Calculated properties

- NbHfC2 (No. 123): GGA-PBEsol volume 11.6 Å³/atom
- CaSi2 (No. 139): GGA-PBE volume 24.2 Å³/atom; vs observed: CaSi2 (P-3m1): volume 22.25 Å³/atom (diffraction)
- antiperovskite AlSc3N: PET-MAD-S 1.6 (machine-learned potential) volume 17.1 Å³/atom
- BeF2 (No. 225): LDA volume 7.4 Å³/atom; vs observed: BeF2 (P6222): volume 12.43 Å³/atom (diffraction)
- Al2AgTi (No. 187): r²SCAN volume 16.3 Å³/atom
- wurtzite ZnS (P63mc), -3% biaxial strain in the (0001) plane: Stillinger-Weber (force field) volume 19.3 Å³/atom; vs observed: unstrained ZnS (P63mc): volume 19.81 Å³/atom (diffraction)
- WTaGe4 (No. 123): PET-MAD-S 1.6 (machine-learned potential) volume 15.5 Å³/atom
- α-MoNa2O4: AM05 volume 13.8 Å³/atom; vs observed: volume 13.50 Å³/atom (298 K, diffraction)
- AlRu (No. 187): r²SCAN volume 13.8 Å³/atom; vs observed: AlRu (Pm-3m): volume 13.39 Å³/atom (diffraction)
- cubic Laves phase Rh2Sr: GGA-PBE volume 19.4 Å³/atom
- CdMgSSe (P3m1): MACE-MPA-0+D3(BJ) (machine-learned potential) volume 25.7 Å³/atom
- FeNbSb (No. 216): LDA volume 16.5 Å³/atom
- hexagonal ReB2 (No. 194), 16 GPa: GGA-PBE volume 8.8 Å³/atom; vs observed: ReB2 (P63/mmc) at ambient pressure: volume 9.08 Å³/atom (diffraction)
- zinc-blende GaAs (F-43m): PET-OMAD-S (machine-learned potential) volume 22.7 Å³/atom; vs observed: volume 22.59 Å³/atom (diffraction)
- K2NaRhF6 (Fm-3m): vdW-DF-cx volume 14.8 Å³/atom; vs observed: volume 14.62 Å³/atom (diffraction)
- ilmenite-type MgSnO3 (R-3): rigid-ion Morse (force field) volume 11.5 Å³/atom